Measurements on RbGeBr3 (Pna21) find a volume of 34.80 Å³/atom (diffraction). Calculations on RbGeBr3 (space group Amm2, orthorhombic) with r²SCAN+rVV10 yield a cell volume per atom of 33 Å³/atom. With r²SCAN, of the electrons alone, at long wavelengths, we obtain for BaLa2O4 (space group Fd-3m, cubic) a refractive index n of 1.930 and a double refraction of 0.000.